Simulation summary

Crystal  Symmetry  System  lab value  Method  Volume [Å³/atom]
orthorhombic Ti2Br5F  Amm2  -  -  rVV10  27.1
rhombohedral Sb4Te3  R-3m  uniaxial [11-20] strain of -1.5%  -  HSE  32.3
Sm2CN2O2  P-3m1  -  -  HSE  14.9
tetragonal Au3Bi  I4/mmm  -  -  BEEF-vdW  21.7
tetragonal Co4PtAl3  P4mm  -  -  r²SCAN  12.6
Ag2GeS3  Cc  -1.5% biaxial strain in the (001) plane  unstrained Ag2GeS3 (Cmc21): volume = 22.06 Å³/atom (diffraction)  r²SCAN  21.8
Cd2Sn2HgTe5  P-1  P-1 order with 44% unlike pairs  -  PET-OMAD-S (machine-learned potential)  28.3
tetragonal AgHg2GaTe4  I-42m  (001) in-plane biaxial strain of -2.25%  -  PET-OMat-S (machine-learned potential)  33.7
monoclinic ordered Mo0.25W0.75Rh2  Cm  Cm atomic arrangement  -  MACE-MPA-0 (machine-learned potential)  14.6
cubic spinel MgMn2O4  -  -  MgMn2O4 (I41/amd): volume = 10.88 Å³/atom (diffraction)  GGA-PBEsol  10.7
hexagonal ordered Cd2PdGa0.5Al0.5  P-6m2  (0001) in-plane biaxial strain of -1.2%  -  SevenNet-l3i5 (machine-learned potential)  18.8
rhombohedral CsAlCl2Br2  R3m  -  -  MACE-MPA-0 (machine-learned potential)  31.0
tetragonal CsNa2AsSe4  I-42m  -  -  GGA-PBEsol  31.4
orthorhombic ordered LuSc3Sb0.5As3.5  Imm2  uniaxial [010] strain of +2%  -  SG4  21.3
monoclinic CsRb2I3Br6  C2/m  -  -  PBEsol+D3(BJ)  33.8
tetragonal ordered NbMo0.5W0.5Se5  P-4m2  -  -  PET-OMAD-S (machine-learned potential)  27.9
tetragonal Y2FeAu  P4/mmm  (001) in-plane biaxial strain of -1.5%  -  GGA-PBEsol  19.9
tetragonal Nb3Co  P4/mmm  -  -  r²SCAN  16.2
Cs2AgPbBr5Cl  I4mm  -  -  GGA-PBEsol  33.6
orthorhombic Y5HfZn6  Immm  -  -  r²SCAN  21.6
orthorhombic ordered Hf0.5Zr0.5O2  Cmmm  -  -  MS2  12.6
In2GaP3  Immm  -  -  GGA-PBEsol  19.1
monoclinic Ta2Ru  C2/m  uniaxial [100] strain of -1.2%  -  PET-OMat-S (machine-learned potential)  16.8
orthorhombic ordered Mg0.5Cd0.5Se  Amm2  (100) in-plane biaxial strain of -0.5%  -  SOGGA  27.6
triclinic ordered CsAl0.5In0.5C2O6  P-1  -  -  r²SCAN  14.2
cubic Cd2NF  Fd-3m  -  -  r²SCAN  14.6
hexagonal Ta4SnC2As  P-6m2  -  -  HSE12s  14.8
Mg2Hg3Te5  I-4m2  -  -  r²SCAN  34.8
hexagonal TaAs  P63/mmc  -  -  GGA-PBEsol  21.3
Nb2Os3Sn2  R3m  -2% uniaxial strain along [0001]  -  GGA-PBEsol  17.4
rhombohedral ordered Al0.2In0.8Sb0.6As0.4  R3m  -  -  r²SCAN  31.3
tetragonal Ta2WGe2  P4/mbm  (001) in-plane biaxial strain of -1.5%  -  GGA-PBEsol  15.7